Calculated properties

formula  space group  case  method  remark  result  measured
rhombohedral Eu$_{13}$Mn$_4$Hg$_7$  R3m  -  PBE+U  -  volume per atom 33 A^3/atom  -
W4S5Se3  P3m1  -1.5% biaxial strain in the (0001) plane  vdW-DF-cx  -  calculated direct gap E$_g$,dir 1.218 eV  -
hexagonal ordered Si$_{0.5}$Ge$_{0.5}$  P$\bar{6}$m2  -1.5% biaxial strain in the (10-10) plane, other dimensions held  WC  doubtful: the gap is so narrow that the bands may be crossed or inverted  calculated E$_g$ 0.1 eV  Si0.5Ge0.5 (alloy, amorphous): optical gap 1.43 eV (film, hydrogenated a-Si,Ge:H, about 50 at.% Ge, magnetron sputtered, Tauc plot)
monoclinic NaBiO$_2$  C2/m  -  MACE-MPA-0 (machine-learned potential)  -  frequency of the lowest Γ-point optical mode (negative values denote imaginary frequencies) -68.95 cm-1  -
ZnCuSn2O6  Cm  -  PW91  -  magnetic moment per atom 0.1 Bohr magnetons per atom  -
rhombohedral Ca$_3$SbPO$_8$  R3m  -  LAK  -  conduction-band effective mass 0.48 m₀  -
tetragonal Al$_{12}$PbSn  P4/mmm  at 6 GPa  PBE  -  unit cell dimension a 5.905 angstrom; unit-cell edge length c 11.81 angstrom; density ρ 2.619 g/cm^3; average nearest-neighbour interatomic distance 2.608 angstrom; mean bond length between the Al site and its 5 nearest neighbours 2.492 angstrom  -
KScHf2O6  Amm2  -  r2SCAN+rVV10  -  hole effective mass (harmonic mean over directions) 1.801 m₀  -
monoclinic NbS$_2$Cl$_2$  C2/m  -2.4% uniaxial strain along [001]  GW (G0W0@PBEsol)  -  calculated direct gap E$_g$,dir 2.407 eV  -
monoclinic MoSn$_2$Se$_6$  C2/m  -  LDA  not the ground state; doubtful: it includes the strain energy of another functional's geometry  formation enthalpy -0.3 eV per atom  -
TiTaCo2Si2  Pmn21  +1.5% uniaxial strain along [001], other dimensions held  MACE-MPA-0 (machine-learned potential)  -  strain energy per atom 3.219 meV per atom; applied uniaxial stress (σ > 0 for tension) 5.167 GPa  -
tetragonal ordered Ga$_{0.25}$Al$_{0.75}$N  P$\bar{4}$m2  at 5 GPa  PBEsol  -  calculated direct gap E$_g$,dir 3.251 eV  Ga0.25Al0.75N (alloy, wurtzite, P63mc): band gap 5.25 eV (film, 300 K, deep-UV photoluminescence)